DFT results

crystal & space group & system & method & result & observed \\
\hline
Na$_{2}$O$_{4}$Se & I$\bar{4}$2m & fixed Na$_{2}$TeO$_{4}$ cell & AM05 & average electronic part of the relative permittivity 2.052; n$_{avg}$ (long-wavelength limit, mean over directions) 1.433; birefringence Δn (n$_{e}$ − n$_{o}$) 0.006 & unstrained Na2O4Se (Fddd): refractive index = 1.506 (powder, at 589 nm, least principal value, grain immersion) \\
ordered Ta$_{0.75}$Nb$_{0.25}$Se$_{2}$ & R3m & - & r2SCAN+D3(BJ) & mass per unit volume 7.929 g/cm3; average nearest-neighbor distance ⟨d$_{NN}$⟩ 2.586 angstrom; cell length a 6.908 angstrom; c-axis length 19.27 angstrom; mean bond length at the Ta site for 6-fold coordination 2.593 angstrom; mean bond length at the Nb site for 6-fold coordination 2.600 angstrom & - \\
AlCaPt$_{3}$Zn & P2/m & - & DFT (PBEsol) & electronic DOS in a window of about ±0.2 eV centered on the Fermi energy 0.361 states/eV per atom; Voigt–Reuss–Hill shear modulus 55.00 GPa; polycrystalline Young's modulus (Hill) 145.9 GPa; Poisson's ratio (Voigt–Reuss–Hill average) 0.327; polycrystalline longitudinal sound velocity 4.312 km/s; polycrystalline transverse sound velocity 2.187 km/s & - \\
RhV & P2/m & -1% biaxial strain parallel to (001) & PET-OMat-S (machine-learned potential) & energy difference ΔE with respect to the unstrained lattice 3.487 meV atom⁻¹; average of the two in-plane principal stresses (tension taken as positive) -4.168 GPa & - \\